Simulation summary

formula; space group; system; method; remark; result; measured
Na2ScBiSe2S2; P2/m, monoclinic; (001) plane strained biaxially by +1.5%, remaining dimensions unchanged; SevenNet-0+D3(BJ) (machine-learned potential); -; "energy relative to the unstrained cell 3.719 meV/atom; mean in-plane stress, positive in tension 1.675 GPa"; -
Ta3MoC4; R-3m, rhombohedral; -; r2SCAN+SOC; -; formation energy -0.52 eV/atom; -
Zr5Ru4Co; P4/mmm, tetragonal; under 12 GPa pressure; PET-MAD-S 1.6 (machine-learned potential); -; volume 15.9 Å³/atom; -
Pu2Au2In; P4/mbm, tetragonal; -; r2SCAN-L; not the ground state; magnetic moment 2.16 μB/atom; -
IrCu4Al5; C2/m, monoclinic; -; r²SCAN; -; volume 14.0 Å³/atom; -
GaAl6BN8; P3m1, trigonal; -; DD-r2SCANH; -; calculated band gap 5.81 eV; -
Pt2Se3; R-3m, rhombohedral; (0001) biaxial strain, ε = -1%; r2SCAN+D3(BJ); -; "lattice constant a 3.701 Å; lattice constant c 50.67 Å; density 10.39 g/cm³; mean distance to the nearest neighbour 2.475 Å; shortest distance from Se to its first shell of neighbours 2.429 Å; longest distance from Se to its first shell of neighbours 2.510 Å"; -
C4Cl3CoO4Ge; R3, rhombohedral; -; optB88-vdW; -; electron effective mass 3.22 m_e; -
PtAu5; C2/m; -; GGA-PBEsol; -; formation energy 0.01 eV/atom; -
Ti4MoGeSi2; Cmcm; -; GGA-PBEsol; -; bulk modulus 163 GPa; -
Cs3RbK2Sb2; P3m1, trigonal; -; r²SCAN; -; formation energy -0.55 eV/atom; -
K2CrCl2Br2; I4/mmm; -; GGA-PBEsol; -; magnetic moment 0.57 μB/atom; -
Sr2Sc2O5; P4/mmm; -2.25% biaxial strain in the (100) plane; HSE06; -; "lattice constant c 7.675 Å; density 4.517 g/cm³; mean distance to the nearest neighbour 2.163 Å; shortest distance from Sc to its first shell of neighbours 1.928 Å; longest distance from Sc to its first shell of neighbours 2.092 Å; strain normal to the (100) plane 2.487 %"; -
Au7Cu2In2; Immm, orthorhombic; -; GGA-PBEsol; -; volume 17.4 Å³/atom; -
FeNi6Ge; P4/mmm; +1.6% uniaxial strain along [001], other dimensions held; GGA-PBEsol; -; "energy relative to the unstrained cell 2.437 meV/atom; uniaxial stress, positive in tension 4.540 GPa"; -
Ta2AuAl; I4/mmm, tetragonal; -; PET-MAD-S 1.6 (machine-learned potential); without LO-TO splitting; highest zone-center phonon 304 cm-1; -
RuFe3Al4; P4/mmm, tetragonal; -; HSE06; doubtful: it relaxed to a cell whose proportions differ from the given one's by over 8%; volume 13.5 Å³/atom; -
Hg4MgSe2Te3; R3m, rhombohedral; -; GGA-PBEsol; -; calculated band gap 0.00 eV; -
Pd2CuGa; P4/mmm, tetragonal; -; GGA-PBEsol; -; "elastic constant C13 155.5 GPa; elastic constant C33 223.8 GPa; elastic constant C44 94.27 GPa; Poisson's ratio (Hill average) 0.328; longitudinal speed of sound in a polycrystal 5.078 km/s; transverse speed of sound in a polycrystal 2.568 km/s"; -
CsYbF3; Pm-3m, cubic; -; r²SCAN; 4f levels left out; median energy of the optical transitions 14.67 eV; -
Hf2SnSe3Te3; P3m1, trigonal; -; MS1; doubtful: the average over energy may be far from the value at the Fermi level itself, and can even change the other way; density of states within about 0.2 eV of the Fermi level 0.199 states/eV per atom; -
MoCr2C; Cmcm, orthorhombic; -; rSCAN; doubtful: it includes the strain energy of another functional's geometry; formation energy 0.05 eV/atom; -
CeZrSbO6; P312, trigonal; -; SevenNet-l3i5 (machine-learned potential); without LO-TO splitting; highest zone-center phonon 580 cm-1; -
SnSe; I4/m; -; vdW-DF-cx; -; calculated band gap 1.22 eV; SnSe (orthorhombic Pnma layered): band gap = 0.94 eV (powder, 300 K, diffuse reflectance)
CuGeSiP3; Cc, monoclinic; -; r²SCAN; doubtful; hole mass (harmonic mean over directions) 0.420 m_e; -
HfFe2; Fd-3m; -; MS-B86bl; -; volume 14.0 Å³/atom; -
Cd3Zn3S2Te4; P3m1, trigonal; -; r2SCANh; -; calculated smallest direct gap 0.945 eV; -
Sr2SnSb2; Immm, orthorhombic; -; r²SCAN; -; density of states within about 0.2 eV of the Fermi level 0.332 states/eV per atom; -
TiCr5Al2; P-4m2, tetragonal; at the lattice parameters of TiCr5Ga2; r²SCAN; -; density of states within about 0.2 eV of the Fermi level 0.709 states/eV per atom; -
Ru2Ni3; Immm; -; LDA; doubtful: it includes the strain energy of another functional's geometry; formation energy 0.13 eV/atom; -
WCo8; I4/mmm, tetragonal; -; r²SCAN; -; formation energy 0.12 eV/atom; -
gallium tantalate; P1, triclinic; -; GGA-PBEsol; -; electron effective mass 1.41 m_e; -